Computed values

Sr2HfNbO6 (P4/mmm) | GGA-PBEsol (remark: without LO-TO splitting) | highest zone-center phonon frequency 746 cm-1
B2 RuTi (Pm-3m) | GGA-PBEsol (remark: without LO-TO splitting) | highest zone-center phonon frequency 231 cm-1
CsRbCl2 (P4/mmm) | SevenNet-l3i5+D3(BJ) (machine-learned potential) (remark: without LO-TO splitting) | highest zone-center phonon frequency 131 cm-1
Co6Pd (P-3m1) | MEAM (force field) (remark: without LO-TO splitting) | highest zone-center phonon frequency 320 cm-1
Ga4SbAs3 (P-43m) | GFN1-xTB (tight binding) (remark: without LO-TO splitting) | highest zone-center phonon frequency 215 cm-1
YbO (Fm-3m) | LDA (remark: without LO-TO splitting) | highest zone-center phonon frequency 327 cm-1
Mn3ZnN (Pm-3m) | PET-OMat-S (machine-learned potential) (remark: not the ground state; without LO-TO splitting) | highest zone-center phonon frequency 605 cm-1
InGaAl2N4 (P-42m), +6.75% shear strain between [110] and [001] | r²SCAN+D3(BJ) (remark: without LO-TO splitting) | highest zone-center phonon frequency 702 cm-1
Zr3Hf (Pm-3m) | PET-OMat-S (machine-learned potential) (remark: without LO-TO splitting) | highest zone-center phonon frequency 168 cm-1
α-cristobalite SiO2 (P41212), +2% uniaxial strain along [001], other dimensions held | SevenNet-l3i5 (machine-learned potential) (remark: without LO-TO splitting) | highest zone-center phonon frequency 1182 cm-1; vs observed: unstrained SiO2 (P41212): highest zone-centre phonon 1196 cm⁻¹ (powder, infrared spectroscopy)
La4InSnGe4 (P4/m) | GGA-PBE (remark: without LO-TO splitting) | highest zone-center phonon frequency 204 cm-1
AlH3 (R-3c), -1% uniaxial strain along [0001] | LDA (remark: without LO-TO splitting) | highest zone-center phonon frequency 1888 cm-1
NaLiC2 (Imm2), +3% biaxial strain in the (010) plane, other dimensions held | GGA-PBE (remark: without LO-TO splitting) | highest zone-center phonon frequency 1867 cm-1
2H-SiC (P63mc) | LDA (remark: without LO-TO splitting) | highest zone-center phonon frequency 847 cm-1; vs observed: SiC (3C (zinc blende), F-43m): highest zone-centre phonon 797.5 cm⁻¹ (292 K, FTIR reflectance)
rock-salt InAs, +1.6% biaxial strain in the (111) plane | LDA (remark: without LO-TO splitting) | highest zone-center phonon frequency 123 cm-1; vs observed: unstrained InAs (zincblende, F-43m): highest zone-centre phonon 217.4 cm⁻¹ (300 K, polarized micro-Raman)
AgInTe2 (R-3m) | GGA-PBEsol (remark: without LO-TO splitting) | highest zone-center phonon frequency 129 cm-1; vs observed: AgInTe2 (I-42d): highest zone-centre phonon 168 cm⁻¹ (far-infrared reflectivity)
Mg3BiPAs2 (P-6m2), at 1 GPa | PET-OMAD-S+D3(BJ) (machine-learned potential) (remark: without LO-TO splitting) | highest zone-center phonon frequency 436 cm-1
6H-ZnS (P63mc), -3% uniaxial strain along [0001] | GGA-PBE (remark: without LO-TO splitting) | highest zone-center phonon frequency 336 cm-1; vs observed: unstrained ZnS (F-43m): highest zone-centre phonon 277 cm⁻¹ (Raman scattering at room temperature)
rhombohedral Bi2Se3 (R-3m) | PBE+D3 (remark: without LO-TO splitting) | highest zone-center phonon frequency 178 cm-1; vs observed: highest zone-centre phonon 172 cm⁻¹ (rhombohedral alpha, single crystal, Raman spectroscopy)
CaCo2Se4 (Fd-3m) | PET-OMAD-S (machine-learned potential) (remark: without LO-TO splitting) | highest zone-center phonon frequency 281 cm-1
InOBr (Pmmn) | vdW-DF-cx (remark: without LO-TO splitting) | highest zone-center phonon frequency 601 cm-1
W2Mo2Se7Te (P3m1) | GFN1-xTB (tight binding) (remark: doubtful: it relaxed to a cell whose proportions differ from the given one's by over 8%; without LO-TO splitting) | highest zone-center phonon frequency 305 cm-1
Pb3S2Se (I4/mmm) | SevenNet-l3i5 (machine-learned potential) (remark: without LO-TO splitting) | highest zone-center phonon frequency 175 cm-1
SnSi4C5 (P3m1) | r²SCAN (remark: without LO-TO splitting) | highest zone-center phonon frequency 935 cm-1
Ag5CuSn2 (Pmm2) | PW91 (remark: without LO-TO splitting) | highest zone-center phonon frequency 165 cm-1
Ba2TiRuO6 (P4/mmm) | LDA (remark: without LO-TO splitting) | highest zone-center phonon frequency 716 cm-1
Ge4S7Se (R3m) | PET-OMAD-S (machine-learned potential) (remark: without LO-TO splitting) | highest zone-center phonon frequency 351 cm-1
CdHgSSe (P3m1), +1.6% uniaxial strain along [0001] | PBEsol+D3 (remark: without LO-TO splitting) | highest zone-center phonon frequency 282 cm-1
Na2H2SbCl (Pm) | PET-OMat-S (machine-learned potential) (remark: without LO-TO splitting) | highest zone-center phonon frequency 1608 cm-1
Sc2FeO3S (P-6m2) | PET-OMat-S (machine-learned potential) (remark: doubtful: it relaxed to a cell whose proportions differ from the given one's by over 8%; without LO-TO splitting) | highest zone-center phonon frequency 490 cm-1
B2 ScAl, +1.5% biaxial strain in the (111) plane | GGA-PBE (remark: without LO-TO splitting) | highest zone-center phonon frequency 280 cm-1
MoS2, free-standing 2D crystal | PET-MAD-S 1.6 (machine-learned potential) (remark: without LO-TO splitting) | highest zone-center phonon frequency 434 cm-1